DFT results

Task: estimate the PBEsol result for C<sub>4</sub>MoTa<sub>2</sub>V [#166] ((0001) in-plane biaxial strain of +1%).
Answer: lattice strain Δd/d<sub>0</sub> of the (0001) planes -0.726 %

Task: estimate the SevenNet-0 (machine-learned potential) result for Ru3Co2Al5 [P2/m] (+1% uniaxial strain along [100]).
Answer: energy relative to the unstrained structure 0.637 meV/atom and σ (uniaxial, tension positive) 1.556 GPa

Task: estimate the SevenNet-0 (machine-learned potential) result for MoNbO<sub>5</sub> [#38] (uniaxial [001] strain of -1.5%, laterally clamped).
Answer: energy relative to the unstrained structure 2.676 meV/atom and σ (uniaxial, tension positive) -4.077 GPa

Q: What does HSE03 give for Y3TiO6 [P-62m] (+2% biaxial strain in the (0001) plane, other dimensions held)?
A: The theoretical bandgap is 0.00 eV.

Task: estimate the PBEsol result for Al<sub>6</sub>As<sub>5</sub>GaSb<sub>2</sub> [#160] ((0001) in-plane biaxial strain of -0.8%).
Answer: energy relative to the unstrained structure 1.422 meV/atom and mean in-plane stress σ<sub>∥</sub> (positive = tensile) -1.142 GPa

Q: What does PBE+D3(BJ) give for CuInO [#15] (pressure: 4 GPa)?
A: The theoretical bandgap is 0.00 eV.

Q: What does HSE06@PBE give for CdO<sub>6</sub>Zn<sub>5</sub> [#8] (-4.5% biaxial strain parallel to (010), zero out-of-plane strain)?
A: The theoretical bandgap is 2.21 eV.

Task: estimate the PET-OMat-S (machine-learned potential) result for Cr<sub>2</sub>P<sub>4</sub>TaW [#38] ([100]–[010] shear strain: +4.5%).
Answer: energy relative to the unstrained structure 14.80 meV/atom and shear component of the stress tensor 7.517 GPa

Q: What does PBE+D3(BJ) give for CuAu-ordered GaAs<sub>0.5</sub>Sb<sub>0.5</sub> (+1.5% [001] uniaxial strain)?
A: The average volume per atom is 26.2 Å³/atom.

Q: What does PBE give for ordered AlP<sub>0.25</sub>As<sub>0.25</sub>Sb<sub>0.5</sub> [#1]?
A: The E<sub>f</sub> is -0.31 eV/atom.

Task: estimate the r²SCAN result for IKPTi [#160].
Answer: magnetic moment per atom 0.25 μB per atom

Q: What does vdW-DF-C09 give for FeNbO<sub>4</sub> [#119] (remark: not the ground state; doubtful)?
A: The average DOS within approximately ±0.2 eV of the Fermi level is 0.436 states/eV per atom and the degree of spin polarisation around E<sub>F</sub> is -35.41 %.

Q: What does PBE+D3(BJ) give for Ga2SeS [P-6m2] (P-6m2 order with 0% unlike pairs)?
A: The average volume per atom is 23.1 Å³/atom.

Task: estimate the PBE result for CO<sub>6</sub>SiSr<sub>2</sub> [#155] ((0001) in-plane biaxial strain of +3%).
Answer: lowest ω<sub>opt</sub>(Γ) (< 0 if imaginary) 92.24 cm^-1

Q: What does PBE give for a two-dimensional (2D) nanosheet of NbSe<sub>4</sub>W?
A: The E<sub>vac</sub> − E<sub>F</sub> is 5.34 eV.

Q: What does PBEsol give for MgYLuO₄ [#107] (remark: doubtful)?
A: The directionally averaged hole effective mass (harmonic mean) is 1.367 m_e.

Task: estimate the r²SCAN0 result for ordered BaZr<sub>0.5</sub>Ti<sub>0.5</sub>O<sub>3</sub> [#225] (pressure: 20 GPa).
Answer: theoretical bandgap 5.20 eV
Experiment gives BaZr0.5Ti0.5O3 (alloy, Pm-3m) at ambient pressure a band gap of 3.3 eV (diffuse reflectance).

Q: What does SevenNet-l3i5 (machine-learned potential) give for CdInO<sub>4</sub>Sc [#160]?
A: The average volume per atom is 14.2 Å³/atom.

Q: What does PET-OMAD-S (machine-learned potential) give for ordered Y<sub>3</sub>Sc<sub>0.5</sub>Ga<sub>0.5</sub>N<sub>4</sub> [#10] ((001) in-plane biaxial strain of -1.2%)?
A: The average volume per atom is 13.1 Å³/atom.

Q: What does rVV10 give for AsBrSn<sub>2</sub> [#38]?
A: The maximum distance from Sn to its first-shell neighbors is 3.197 angstrom.

Task: estimate the GFN1-xTB (tight binding) result for GeSiSn [#44] (+1% [100] uniaxial strain).
Answer: average volume per atom 26.0 Å³/atom

Q: What does PBE give for monoclinic HfO2 [P21/c]?
A: The conduction-band effective mass is 1.32 m_e.

Q: What does PBEsol give for MnFePtNi [P4mm]?
A: The E<sub>f</sub> is -0.07 eV/atom.

Q: What does SevenNet-0 (machine-learned potential) give for Co3Sn2 [R-3m] (+1.5% biaxial strain in the (0001) plane)?
A: The energy relative to the unstrained structure is 3.809 meV/atom and the mean in-plane stress σ<sub>∥</sub> (positive = tensile) is 2.521 GPa.

Q: What does MACE-MPA-0 (machine-learned potential) give for N<sub>3</sub>TiZr<sub>2</sub> [#164] (-1.5% biaxial strain parallel to (0001), zero out-of-plane strain)?
A: The energy relative to the unstrained structure is 9.658 meV/atom and the mean in-plane stress σ<sub>∥</sub> (positive = tensile) is -9.408 GPa.

Task: estimate the GW (G0W0@LDA) result for ordered Ti<sub>0.5</sub>Zr<sub>0.5</sub>O<sub>2</sub> [#65] (in the unit cell of HfZrO<sub>4</sub>).
Answer: theoretical lowest direct band-gap energy E<sub>dir</sub> 3.445 eV
Measurements on unstrained Ti0.5Zr0.5O2 (alloy, Pbcn) find a band gap of 3.65 eV (diffuse reflectance at room temperature).

Q: What does PBE give for MoO<sub>9</sub>TeW [#10]?
A: The E<sub>f</sub> is -1.40 eV/atom.

Q: What does PBE give for AsIn<sub>3</sub>P<sub>2</sub> [#156] (remark: without LO-TO splitting)?
A: The ω<sub>max</sub>(Γ) is 307 cm^-1.

Task: estimate the PBE result for BCSi<sub>4</sub>Ti<sub>12</sub> [#189] ((0001) in-plane biaxial strain of +0.8%).
Answer: unit cell dimension a 6.812 angstrom, unit-cell edge length c 6.540 angstrom, ρ<sub>calc</sub> 4.483 g/cm^3, average nearest-neighbour interatomic distance 2.484 angstrom, shortest Si nearest-neighbour distance 2.644 angstrom and maximum distance from Si to its first-shell neighbors 2.660 angstrom

Task: estimate the r²SCAN result for F<sub>9</sub>NiRbZn<sub>3</sub> [#188].
Answer: magnetic moment per atom 0.14 μB per atom

Task: estimate the PBEsol result for ordered AlAs<sub>0.25</sub>P<sub>0.75</sub> [#215] ((111) in-plane biaxial strain of +0.75%).
Answer: unit cell dimension a 5.547 angstrom, ρ<sub>calc</sub> 2.683 g/cm^3, average nearest-neighbour interatomic distance 2.389 angstrom, shortest As nearest-neighbour distance 2.436 angstrom, maximum distance from As to its first-shell neighbors 2.445 angstrom and lattice strain Δd/d<sub>0</sub> of the (111) planes -0.419 %

Task: estimate the PBE result for NaAgSc2Te2Se2 [P4/mmm] (+1.8% shear strain between [110] and [001]).
Answer: average DOS within approximately ±0.2 eV of the Fermi level 0.263 states/eV per atom, energy relative to the unstrained structure 0.474 meV/atom and shear component of the stress tensor 0.347 GPa